Calculations on C7H5NO5 (space group P-1, triclinic) ((001) biaxial strain, ε = +1.5%) with r2SCAN+D3(BJ) yield a calculated bandgap energy of 2.77 eV.

Calculations on Ga1 N1 Nb3 (space group Cmcm, orthorhombic) ((001) biaxial strain, ε = +1.6%) with optB88-vdW yield a calculated bandgap energy of 0.00 eV.

Calculations on O4 Ru1 (space group C2/c, monoclinic) ((100) biaxial strain, ε = -3%) with PBE0 yield a calculated bandgap energy of 4.13 eV.

Calculations on Br2 I4 Nb1 Rb2 (space group I4/mmm, tetragonal) with HSE (remark: doubtful: a missing or small moment may come from starting with too little spin, or none) yield a calculated bandgap energy of 0.00 eV.

Calculations on Co1 H6 Li1 Pb1 (space group P3m1, trigonal) with PBEsol+DMFT yield a calculated bandgap energy of 1.68 eV.

Calculations on Li1 Pd2 Pt1 (space group P4/mmm, tetragonal) (fixed MgPtPd2 cell) with HSE yield a calculated bandgap energy of 0.00 eV.

Calculations on ScAsO3 (space group R3m) with r2SCAN+D3(BJ) yield a calculated bandgap energy of 4.63 eV.

Calculations on Cs2 Lu1 Sc1 Te4 (space group R-3m, rhombohedral) with HSE yield a calculated bandgap energy of 1.78 eV.

Calculations on Ga1 Sb1 Sc2 (space group Cmcm, orthorhombic) (-1.2% strain applied along the [001] axis) with HSEsol yield a calculated bandgap energy of 0.00 eV.

Calculations on Fe5 Mn2 Pt1 (space group Imm2, orthorhombic) (fixed Mn2Fe5Ni cell) with HSE yield a calculated bandgap energy of 0.00 eV.

With evGW0@PBEsol, we obtain for CO2 (space group Cmce) a calculated bandgap energy of 10.85 eV.

Calculations on O7 Pb1 Sn2 Zr1 (space group P21/m, monoclinic) with HSE yield a calculated bandgap energy of 3.68 eV.

Calculations on InB3P2Sb2 (space group Cmm2) with r2SCAN+D3(BJ) yield a calculated bandgap energy of 0.00 eV.

With sX-LDA, we obtain for Sn2ZnCdTe4 (space group P3m1) a calculated bandgap energy of 0.29 eV.

Calculations on Na2Sb2SeS3 (space group C2/m) with evGW0@r2SCAN yield a calculated bandgap energy of 1.60 eV.

With r2SCAN+SOC, we obtain for As1 C1 W3 (space group Cmcm, orthorhombic) a calculated bandgap energy of 0.00 eV.

With GGA-PBEsol, we obtain for Ni1 Pb1 Pr1 Rh1 Sb1 (space group P4/nmm, tetragonal) a calculated bandgap energy of 0.00 eV.

With r²SCAN, we obtain for Cr1 La2 P4 Ru3 (space group P-4m2, tetragonal) a calculated bandgap energy of 0.00 eV.

Calculations on Fe1 Ni5 (space group P4/mmm, tetragonal) ((001) biaxial strain, ε = +3%) with AM05 yield a calculated bandgap energy of 0.00 eV.

Calculations on Ni8FeCo (space group Cmmm) with PBEsol+DMFT yield a calculated bandgap energy of 0.00 eV.

Calculations on hexagonal diamond Si (space group P63/mmc) (+2.25% shear strain between [0001] and [1-100]) with LDA yield a calculated bandgap energy of 0.25 eV. Experiment gives unstrained Si (4-layer polytype, P63/mmc) a band gap of 1.2 eV (optical transmission).

With HSE, we obtain for Ba3GeO (space group Pnma) (+2.4% shear strain between [001] and [100]) a calculated bandgap energy of 0.67 eV. In the lab, Ba3GeO (Pnma) shows an optical gap of 0.58 eV (at an unstated temperature, by diffuse reflectance, on a polycrystal).

With DD-RSH-CAM, we obtain for Ni1 O6 Se1 Sr1 (space group P312, trigonal) a calculated bandgap energy of 4.23 eV.

Calculations on Ge12 Pb1 Sn3 (space group P3m1, trigonal) (+0.5% strain applied along the [11-20] axis) with optPBE-vdW yield a calculated bandgap energy of 0.00 eV.

Calculations on Ga1 N2 Y1 (space group R-3m, rhombohedral) with r2SCAN0 yield a calculated bandgap energy of 3.59 eV.

With HSE12+SOC, we obtain for Ga2 Nb1 V2 (space group P4/mbm, tetragonal) (-2.4% uniaxial deformation along [110], cell otherwise fixed) a calculated bandgap energy of 0.00 eV.

With HSE, we obtain for PtGeO (space group Pca21) a calculated bandgap energy of 1.84 eV.

With HISS, we obtain for F6 Mg1 V1 (space group C2/m, monoclinic) ((100) biaxial strain, ε = -2%) a calculated bandgap energy of 3.62 eV.

With HSE, we obtain for Cs2LiGaF6 (space group Fm-3m) a calculated bandgap energy of 8.32 eV.

With HSEsol, we obtain for Li1 Ni3 (space group Pmm2, orthorhombic) a calculated bandgap energy of 0.00 eV.

Calculations on Ag3CuCl8 (space group R-3m) with GGA-PBEsol yield a calculated bandgap energy of 0.00 eV.

With HSEsol, we obtain for C10H8Br2F2N2Pd (space group P-1) (at 0.5 GPa) a calculated bandgap energy of 3.43 eV.